DFT results

crystal & symmetry & system & method & remark & result & expt. \\
\hline
Ga2TeSe & R3m, #160 & - & revPBE+D3(BJ) & - & calculated band gap 0.34 eV & GaTe0.5Se0.5 (alloy, monoclinic, C2/m): band gap = 1.8 eV (nanostructure, photoluminescence) \\
GeTe(100) & Pnma, #62 & 12.0 Å slab & DFT-PBE & - & EA 3.57 eV & GeTe (R3m): electron affinity = 4.2 eV (2e+20 carriers per cm³, from Al-Al2O3-GeTe junction, tunnelling) \\
SnTiS3Se & P3m1, #156 & point defect Sb_Sn, substitution level 1/4 & PBE+D3(BJ) & - & substitutional energy 0.85 eV & - \\
Ca4PSbO & I4mm, #107 & - & DFT (LDA) & without LO-TO splitting & highest phonon wavenumber at q = 0 (without LO–TO splitting) 427 cm⁻¹ & - \\
ilmenite-type MnGeO3 & R-3 & - & DFT (LDA) & - & maximum atom-resolved spin moment 4.692 μB & ordered moment = 4.6 μB (for Mn, 4.2 K, time-of-flight neutron powder diffraction) \\
3R-MoS2 & - & two-dimensional crystal, 2 ML & DFT-HSE06 & - & calculated direct band gap 2.314 eV & - \\
W3V2(110) & C2/m, #12 & 4.1 Å slab & DFT-PBEsol & - & workfunction 4.48 eV & - \\
Hf2TiSi6 & C222, #21 & neutral point defect Si_Ti, 36-atom simulation cell & DFT-PBEsol & - & mean outward relaxation of the nearest neighbours around the defect 0.133 angstrom; largest atomic shift in the host crystal 0.201 angstrom & - \\
HfZr2TiSi4 & Pm & Na substituting for Zr (site 1 of 2), 1 in 8 & PET-MAD-S 1.6 (machine-learned potential) & - & substitutional energy 3.18 eV & - \\
Ti4Si3Ge & P2/m, #10 & - & DFT-PBEsol & - & unit cell dimension a 4.281 angstrom; b 3.614 angstrom; c-axis length 7.539 angstrom & - \\
Sb3GaSe4Te2 & Cm & sheet, 1 layer & SevenNet-l3i5 (machine-learned potential) & doubtful: it includes the strain energy of another functional's geometry & E_form -0.24 eV/atom & - \\
Sr6N2BiSb & Fm-3m, #225 & - & DFT-PBEsol & - & calculated band gap 0.28 eV & - \\
GeSi2(001) & C2/m, #12 & 10.1 Å slab, dangling bonds saturated with H & HSE06@PBE & - & calculated direct band gap 2.127 eV & - \\
Hg2Mg & - & (001) thin film, film thickness ~14 Å, plane indexed on the ordered lattice, Pb replacing the outermost Hg atoms & vdW-DF-C09 & - & N(E) within ~0.2 eV of E_F 0.319 states/eV per atom & - \\
Al2BaP2 & P6_3/mmc, #194 & - & BLYP & - & E_form -0.92 eV/atom & - \\
SrSn2Pb & P4/mmm & - & MACE-MPA-0 (machine-learned potential) & doubtful: the cell and its end members may not have kept one structure & excess enthalpy over a mechanical mixture of Pm-3m SrPb3 and Pm-3m SrSn3 1.676 meV per atom & - \\
OsSbSe(001) & P2_1/c, #14 & 11.8 Å slab & DFT-r2SCAN & doubtful: it includes the strain energy of another functional's geometry & surface energy per unit area 1.26 J/m^2 & - \\
Ge3Si3N8 & Pm, #6 & point defect C_N (site 7 of 8), substitution level 1/16 & HSE06@PBE & - & calculated widest gap in the density of states around E_F 2.290 eV; calculated energy gap between occupied and unoccupied states 2.049 eV; M_tot per cell 1 μB; maximum atom-resolved spin moment 0.228 μB & - \\
NbWMo2Se8 & P-6m2 & neutral Se vacancy (site 3 of 4), 36-atom cell, from the pure elements & r2SCAN+rVV10 & - & formation energy E_f 3.28 eV & - \\
Nb5Ta3N8 & Pm, #6 & neutral point defect Vac_N (site 3 of 4), 32-atom simulation cell, with respect to the elemental phases & DFT (LDA) & doubtful: it includes the strain energy of another functional's geometry & formation energy E_f 4.12 eV & - \\
Mo2WS3Se3 & Cm, #8 & neutral point defect Vac_S (site 1 of 3), 27-atom simulation cell & PBE+D3(BJ) & - & mean outward relaxation of the nearest neighbours around the defect -0.009 angstrom; largest atomic shift in the host crystal 0.066 angstrom & - \\
MoHfV2O8 & Cmmm, #65 & point defect Nb_V, substitution level 1/4 & DFT-PBE & - & unit cell dimension a 6.695 angstrom; b 6.692 angstrom; c-axis length 6.105 angstrom; average of the 6 shortest interatomic distances from the doping site 2.001 angstrom; per-atom volume change ΔV/V_0 2.682 % & - \\
NiPtW(100) & Imm2, #44 & 4.1 Å slab & MACE-MPA-0 (machine-learned potential) & - & surface energy per unit area 2.67 J/m^2 & - \\
Cu & Fm-3m & (110) surface, 7.6 Å film & PBEsol+D3(BJ) & doubtful: it includes the strain energy of another functional's geometry & surface energy per unit area 2.88 J/m^2 & Cu (fcc, Fm-3m): mean surface energy = 1.75 J/m² \\